According to DFT (r2SCAN), the (100) face of usovite (Ba<sub>2</sub>CaMgAl<sub>2</sub>F<sub>14</sub>) (top layer F, then Ba, from the bulk band edges) has an E<sub>vac</sub> − E<sub>VBM</sub> of 7.90 eV.
At the r2SCAN+rVV10 level, the (101) face of ordered GeSe<sub>0.5</sub>S<sub>0.5</sub> (space group P2<sub>1</sub>/m) (top layer Ge, then Ge, from the bulk band edges) shows an E<sub>vac</sub> − E<sub>VBM</sub> of 5.05 eV. Experimentally, GeSe0.5S0.5 (alloy, Pnma) has an ionisation energy of 5.6 eV (XPS).
According to hybrid DFT (HSE06), the (001) surface of CuIn2PSe2 (space group I-4m2) (ending in half a plane of Cu over Se, from the bulk band edges) has an E<sub>vac</sub> − E<sub>VBM</sub> of 5.44 eV.
At the hybrid DFT (HSE06) level, the (001) surface of LaCuZr2N4 (space group Cmcm) (ending in half a plane of LaCuN over N, from the bulk band edges) shows an E<sub>vac</sub> − E<sub>VBM</sub> of 3.51 eV.
At the hybrid DFT (HSE06) level, the (102) face of BaCuSF (space group P4/nmm) (top layer CuF, then Ba, from the bulk band edges) shows an E<sub>vac</sub> − E<sub>VBM</sub> of 3.86 eV.
According to DFT (r2SCAN), the (100) surface of TlF3 (space group Pnma) (ending in F over 2 F, Tl and F, from the bulk band edges) has an E<sub>vac</sub> − E<sub>VBM</sub> of 10.69 eV.
At the hybrid DFT (HSE06) level, the (110) face of LaMoO<sub>4</sub>F (space group C2/m) (top layer F, then O, from the bulk band edges) shows an E<sub>vac</sub> − E<sub>VBM</sub> of 9.59 eV.
At the DFT (r2SCAN) level, the (111) surface of β-Y2Si2O7 (space group C2/m) (ending in O over YO, from the bulk band edges) shows an E<sub>vac</sub> − E<sub>VBM</sub> of 6.61 eV.
According to hybrid DFT (HSE06), the (001) face of MgHg<sub>2</sub>Cd<sub>2</sub>Se<sub>5</sub> (space group I-4m2) (top layer a half layer of Hg, then Se and Hg, from the bulk band edges) has an E<sub>vac</sub> − E<sub>VBM</sub> of 5.75 eV.
According to r2SCAN+rVV10, the (010) face of Ba<sub>2</sub>SnS<sub>4</sub> (space group Ama2) (top layer a half layer of Ba, then S, from the bulk band edges) has an E<sub>vac</sub> − E<sub>VBM</sub> of 4.63 eV.
According to r2SCAN+rVV10, the (001) face of ZnMoTeO<sub>6</sub> (space group P2<sub>1</sub>2<sub>1</sub>2) (top layer 2 O, then Mo, from the bulk band edges) has an E<sub>vac</sub> − E<sub>VBM</sub> of 8.15 eV.
According to DFT (r2SCAN), the (10-11) surface of Nb2Ru3Ge2 (space group R3m) (ending in half a plane of Ge over Nb, from the bulk band edges) has an E<sub>vac</sub> − E<sub>VBM</sub> of 3.94 eV.
According to hybrid DFT (HSE06), the (100) face of TaPtAl (space group F-43m) (top layer Pt, then TaAl, from the bulk band edges) has an E<sub>vac</sub> − E<sub>VBM</sub> of 5.62 eV.
According to r2SCAN+rVV10, the (110) face of AgAlTeS (space group I2<sub>1</sub>2<sub>1</sub>2<sub>1</sub>) (top layer S, then AgAl, from the bulk band edges) has an E<sub>vac</sub> − E<sub>VBM</sub> of 5.68 eV.
According to DFT (r2SCAN), the (010) surface of HgZn3S4 (space group Pmn21) (ending in HgZnS over S, from the bulk band edges) has an E<sub>vac</sub> − E<sub>VBM</sub> of 6.13 eV.
At the DFT (r2SCAN) level, the (10-10) face of corundum-type Mg<sub>4</sub>Nb<sub>2</sub>O<sub>9</sub> (top layer Mg<sub>2</sub>O<sub>2</sub>, then O, from the bulk band edges) shows an E<sub>vac</sub> − E<sub>VBM</sub> of 6.25 eV.
At the DFT (r2SCAN) level, the (113) face of Cu<sub>2</sub>MgSiSe<sub>2</sub>S<sub>2</sub> (space group Fmm2) (top layer Se, then Si, from the bulk band edges) shows an E<sub>vac</sub> − E<sub>VBM</sub> of 5.42 eV.
At the DFT (r2SCAN) level, the (10-10) surface of La3NiInS7 (space group P63) (ending in half a plane of Ni over S, from the bulk band edges) shows an E<sub>vac</sub> − E<sub>VBM</sub> of 5.85 eV.
At the hybrid DFT (HSE06) level, the (110) face of Sr<sub>5</sub>Al<sub>2</sub>As<sub>6</sub> (space group Pbam) (top layer a half layer of Sr, then As, from the bulk band edges) shows an E<sub>vac</sub> − E<sub>VBM</sub> of 2.84 eV.
According to hybrid DFT (HSE06), the (101) face of ErAsTe (space group Pnma) (top layer ErTe, then Te, from the bulk band edges) (remark: 4f levels left out) has an E<sub>vac</sub> − E<sub>VBM</sub> of 4.34 eV.
According to DFT (r2SCAN), the (10-11) face of Ba<sub>3</sub>LaInO<sub>6</sub> (space group R-3c) (top layer a half layer of BaLa, then O, from the bulk band edges) has an E<sub>vac</sub> − E<sub>VBM</sub> of 3.19 eV.
According to hybrid DFT (HSE06), the (10-1) face of Na<sub>4</sub>CoO<sub>4</sub> (space group P-1) (top layer Na, then NaO, from the bulk band edges) has an E<sub>vac</sub> − E<sub>VBM</sub> of 4.59 eV.
According to DFT (r2SCAN), the (100) face of ZnCr<sub>2</sub>Se<sub>4</sub> (space group Fd-3m) (top layer a half layer of Zn, then 2 Se, from the bulk band edges) has an E<sub>vac</sub> − E<sub>VBM</sub> of 5.93 eV.
According to hybrid DFT (HSE06), the (010) face of PN<sub>2</sub>H (space group P2<sub>1</sub>2<sub>1</sub>2<sub>1</sub>) (top layer H, then N and N, from the bulk band edges) has an E<sub>vac</sub> − E<sub>VBM</sub> of 8.25 eV.